First-principles data

1. orthorhombic AlFO in Pmn21: r²SCAN mean atomic volume 9.3 Å³/atom
2. tetragonal Ag2CuHf in P4/nmm: r²SCAN mean atomic volume 17.0 Å³/atom
3. MnCr6VTe12 in P312: r²SCAN mean atomic volume 25.9 Å³/atom
4. monoclinic AgHg2Pu5 in P2/m: r²SCAN mean atomic volume 26.5 Å³/atom
5. Mn4IrAl in Amm2: r²SCAN mean atomic volume 14.0 Å³/atom
6. tetragonal Be2Li3MgP3 in I4mm: r²SCAN mean atomic volume 14.1 Å³/atom
7. tetragonal BaGa4 in I4/mmm: r²SCAN mean atomic volume 22.4 Å³/atom; vs observed: volume = 22.48 Å³/atom (diffraction)
8. monoclinic BeCN2 in Cc: r²SCAN mean atomic volume 7.3 Å³/atom
9. monoclinic In2O5Ru in C2/c: r²SCAN mean atomic volume 12.3 Å³/atom
10. trigonal La4O5 in P-3m1: r2SCAN+rVV10 mean atomic volume 18.2 Å³/atom
11. rhombohedral CaCoNi2 in R-3m: r²SCAN mean atomic volume 14.6 Å³/atom
12. L12 TiPt3 in Pm-3m: r²SCAN mean atomic volume 15.1 Å³/atom; vs observed: volume = 14.80 Å³/atom (diffraction)
13. NiPd3Au7 in Cm: PBEsol mean atomic volume 15.7 Å³/atom
14. monoclinic Ge3Ta2Zr in P21/c: r²SCAN mean atomic volume 17.6 Å³/atom
15. cubic Co2Cu2Pd12S7 in P-43m: r²SCAN mean atomic volume 15.2 Å³/atom
16. monoclinic Cs2O7U2 in C2/m: r2SCAN+U mean atomic volume 19.9 Å³/atom